Formula & Symmetry & System & Theory & Remark & Highest Γ-point phonon frequency [cm-1] & experiment \\
\hline
hexagonal indium mononitride & - & under uniaxial strain of -1.5% in the [0001] direction & PET-OMat-S (machine-learned potential) & without LO-TO splitting & 546 & InN (F-43m): highest zone-centre phonon = 457 cm⁻¹ (film, Raman scattering) \\
ZnPtY$_{2}$ & P4/mmm & (001) in-plane biaxial strain of -0.5% & GGA-PBE & without LO-TO splitting & 180 & - \\
Pb$_{2}$LaNaO$_{6}$ & P4/mmm & - & MACE-MPA-0 (machine-learned potential) & without LO-TO splitting & 600 & - \\
α-lithium metaaluminate & - & under uniaxial strain of -0.5% in the [0001] direction & PET-OMat-S (machine-learned potential) & without LO-TO splitting & 698 & - \\
MoSe$_{2}$ (molybdenum(IV) selenide) & - & atomically thin sheet, isotropic in-plane strain of +1% & MACE-MPA-0+D3(BJ) (machine-learned potential) & without LO-TO splitting & 336 & - \\
SnPbTe$_{2}$ & R-3m & - & r2SCAN meta-GGA & without LO-TO splitting & 109 & Pb0.5Sn0.5Te (alloy, cubic rocksalt, Fm-3m): highest zone-centre phonon = 41.13 cm⁻¹ (300 K, inelastic neutron scattering) \\
MgAu2 & Fd-3m & - & GGA-PBEsol & without LO-TO splitting & 239 & - \\
NaTlI$_{2}$ & P4/mmm & - & MACE-MPA-0 (machine-learned potential) & without LO-TO splitting & 117 & - \\
Sn$_{4}$PbS$_{2}$Te$_{3}$ & I4mm & - & PET-MAD-S 1.6 (machine-learned potential) & without LO-TO splitting & 234 & - \\
zinc-blende GaSb & F-43m & +1.6% biaxial strain in the (110) plane & DFT-LDA & without LO-TO splitting & 222 & GaSb (F-43m): highest zone-centre phonon = 226 cm⁻¹ (by Raman scattering, on a bulk sample) \\
B2 RuTa & Pm-3m & - & PET-OMat-S (machine-learned potential) & without LO-TO splitting & 141 & - \\
RbMg2AsSe & I-4m2 & -1.5% biaxial strain in the (001) plane & r2SCAN meta-GGA & without LO-TO splitting & 331 & - \\